Ti (P6/mmm), at 4 GPa by PET-OMAD-S (machine-learned potential) => V/N 16 Å³ per atom; vs observed: Ti (P63/mmc) at ambient pressure: volume 17.66 Å³/atom (diffraction)
Hf3Ti5Si8 (hafnium titanium silicide) (#25), at a pressure of 20 GPa by PBEsol => V/N 14 Å³ per atom
Ge3Si5 (Cmm2), -1.6% uniaxial strain along [010] by PBEsol => V/N 21 Å³ per atom
SrYFe2O5 (strontium yttrium iron oxide) (#139) by PBE+U => V/N 13 Å³ per atom
wurtzite ZnS (P63mc), -1% biaxial strain in the (10-10) plane by PET-OMat-S (machine-learned potential) => V/N 20 Å³ per atom; vs observed: unstrained ZnS (P63mc): volume 19.81 Å³/atom (diffraction)
PtPdNi2Si4 (platinum palladium nickel silicide) (#6) by PBE => V/N 14 Å³ per atom
zincite (zinc monoxide) by PW91 => V/N 12 Å³ per atom; vs observed: volume 11.80 Å³/atom (diffraction)
Th2N2S (I4/mmm) by r²SCAN => V/N 20 Å³ per atom
CdZnO2 (cadmium zinc oxide) (#8), (001) biaxial strain, ε = -0.75% by CHGNet 0.3.0 (machine-learned potential) => V/N 15 Å³ per atom
MgZnO2 (magnesium zinc oxide) (#166), (0001) biaxial strain, ε = -0.75% by rigid-ion Morse (force field) => V/N 9 Å³ per atom
Li2TaVSe6 (lithium tantalum vanadium selenide) (#146) by PBEsol => V/N 20 Å³ per atom
Al5BSb6 (P3m1) by PBEsol => V/N 27 Å³ per atom
Ti3NbAl2C2 (titanium niobium aluminum carbide) (#164), P-3m1 configuration, 0% heteroatomic pairs by SevenNet-l3i5 (machine-learned potential) => V/N 14 Å³ per atom
DyTaO4 (P2/c) by CHGNet 0.3.0 (machine-learned potential) => V/N 13 Å³ per atom; vs observed: volume 12.36 Å³/atom (diffraction)
WS2 (P63/mmc), +2% uniaxial strain along [11-20] by LDA => V/N 17 Å³ per atom; vs observed: unstrained WS2 (P63/mmc): volume 17.68 Å³/atom (diffraction)
copper(II) sulphide (CuS) (#186) by r²SCAN => V/N 17 Å³ per atom; vs observed: CuS (P63/mmc): volume 16.97 Å³/atom (diffraction)